First-principles data

DFT-PBE run on orthorhombic Si3CGe2 (space group Imm2), (100) slab, thickness t = 9.0 Å (remark: doubtful: it includes the strain energy of another functional's geometry) finished: surface energy = 0.94 J/m²
revPBE run on rutile-type SiO2, (001) slab, thickness t = 8.1 Å finished: electron affinity = 4.17 eV [expt.: SiO2 (amorphous): electron affinity 0.9 eV (300 K, approximate)]
DFT-r2SCAN run on trigonal GeSi2C2Sn (space group P3m1), N_{C} (site 4 of 4), substitution level 1/12 finished: substitution energy = -0.05 eV
DFT-PBEsol run on LaY2 (space group P-6m2) finished: volume = 32.4 Å³ per atom
DFT-r2SCAN run on SnO2 (space group P3221), (0001) surface, 12.8 Å film finished: ionization potential = 7.74 eV [expt.: SnO2 (P42/mnm): ionisation energy 8.6 eV]
DFT-PBEsol run on rhombohedral In3Al2P3As2 (space group R3m) finished: lattice constant a = 4.092 Å, lattice constant c = 50.31 Å, density = 4.378 g/cm³, mean distance to the nearest neighbour = 2.471 Å, shortest distance between two atoms = 2.358 Å
DFT-PBE run on clinopyroxene MgGeO3 (space group C2/c), (001) surface, 7.7 Å film finished: ionization potential = 6.41 eV
DFT-PBEsol run on monoclinic Hf3Zr2N5 (space group C2/m), Ti_{Zr}, substitution level 1/6 finished: density of states within about 0.4 eV of the Fermi level = 0.318 states/eV per atom
PBE+D3(BJ) run on Bi2Sb4Se3Te6 (space group C2/m), sheet, 1 layer finished: cleavage energy = 0.43 J/m²
PBE+D3(BJ) run on rhombohedral InSbTe3 (space group R3m), 2D sheet, 3-layer (remark: doubtful) finished: work function = 5.12 eV
HSE06@PBE run on SnSiO4 (space group Cmmm), (010) surface, 16.1 Å film finished: ionization potential = 8.44 eV
SevenNet-0 (machine-learned potential) run on Y2GeSiO7 (space group Cm), neutral Si-on-Ge antisite, 55-atom cell, from the pure elements finished: formation energy = -3.43 eV
DFT (LDA) run on tetragonal SnTe2 (space group I41/amd) finished: density of states within about 0.4 eV of the Fermi level = 0.595 states/eV per atom
AM05 run on trigonal HfZr3Mn8 (space group P3m1) finished: theoretical band gap = 0.00 eV
PET-OMat-S (machine-learned potential) run on orthorhombic WTiO4 (space group Imm2) finished: volume = 18.9 Å³ per atom
DFT (LDA) run on Sc3GaN4 (space group R-3m), Hg substituting for Ga, 1 in 4 (remark: doubtful) finished: net spin moment of the cell = 0.419 μB, largest spin moment on one atom = 0.055 μB
DFT-PBE run on ScInN2 (space group P4/mmm), (110) surface, 4.5 Å film (remark: doubtful: it includes the strain energy of another functional's geometry) finished: surface energy = 0.80 J/m²
PET-MAD-S 1.6 (machine-learned potential) run on trigonal Cs3Bi2AsF18 (space group P-3) finished: volume = 18.4 Å³ per atom
vdW-DF run on monoclinic HfZrSi2 (space group P21/m) (remark: doubtful: it includes the strain energy of another functional's geometry) finished: formation energy = -0.73 eV per atom
DFT-PBEsol run on cubic BN, (110) slab, thickness t = 10.3 Å finished: theoretical smallest direct gap = 2.937 eV [expt.: BN (hexagonal (h-BN), P63/mmc): smallest direct gap 6.45 eV (film, doped, 300 K, photocurrent excitation spectroscopy)]
DFT-r2SCAN run on orthorhombic PtSn4 (space group Ccce), (001) slab, thickness t = 12.8 Å finished: mean distance to the nearest neighbour = 2.706 Å, distance between the film's outermost nuclei = 11.64 Å, shortest distance between two atoms = 2.649 Å
LDA+U run on NaMgVO4 (space group Cmcm) finished: theoretical widest gap near the Fermi level = 3.868 eV, theoretical gap between filled and empty levels = 3.868 eV
DFT-PBE run on rhombohedral Cd5S3Se2 (space group R3m), neutral V_{S} (site 2 of 3), 30-atom supercell finished: mean outward shift of the defect site's first shell of neighbours = -0.227 Å, largest shift of a host atom = 0.612 Å
DFT-PBEsol run on NiAs-type VP, (10-10) slab, thickness t = 13.4 Å finished: mean distance to the nearest neighbour = 2.337 Å, distance between the film's outermost nuclei = 12.48 Å, shortest distance between two atoms = 2.282 Å
DFT-PBE run on hexagonal ZrN (space group P63/mmc), (10-10) slab, thickness t = 8.3 Å finished: work function = 3.42 eV [expt.: ZrN (Fm-3m): work function 3.9 eV]
DFT-PBEsol run on orthorhombic Sc2AlInN4 (space group Pmm2) finished: mean electron effective mass = 0.52 electron masses
PET-OMat-S (machine-learned potential) run on monoclinic Ge3Si2C (space group Cm), neutral V_{Ge} (site 2 of 6), relative to the pure elements, supercell of 36 atoms finished: formation energy = 1.08 eV
DFT-PBE run on cubic Li8SeS3 (space group Pm-3m) finished: volume = 16.1 Å³ per atom
DFT-r2SCAN run on Na3BiO4 (space group P2/c), Ag substituting for Na (site 3 of 3), 1 in 12 finished: lattice constant a = 5.881 Å, lattice constant b = 6.657 Å, lattice constant c = 5.684 Å, mean distance from the doped site to its 6 nearest neighbours = 2.457 Å, change in volume per atom = 1.311 %
DFT-PBE run on trigonal MgZnO2 (space group P3m1), (11-20) slab, thickness t = 4.9 Å finished: electron affinity = 3.46 eV
DFT-PBE run on orthorhombic YSc2In2N5 (space group Imm2), (010) slab, thickness t = 4.7 Å finished: mean distance to the nearest neighbour = 2.232 Å, distance between the film's outermost nuclei = 2.683 Å, shortest distance between two atoms = 2.111 Å
DFT-r2SCAN run on ZrTi3Mo4Si8 (space group C2), neutral C interstitial, 32-atom cell, from the pure elements finished: formation energy = 0.94 eV